DFT results

HSE run on perovskite DyFeO3 (remark: 4f levels left out) finished: theoretical minimum direct band gap = 3.64 eV [lab value: DyFeO3 (Pnma): band gap 2.1 eV (nanostructure)]
BLYP run on B1 LiCl finished: highest Γ-point phonon frequency including LO-TO splitting = 365 cm⁻¹, longitudinal optical phonon frequency at the Γ point = 365 cm⁻¹ [lab value: zone-centre LO phonon 398 cm⁻¹ (NaCl type, infrared reflectivity oscillator fit)]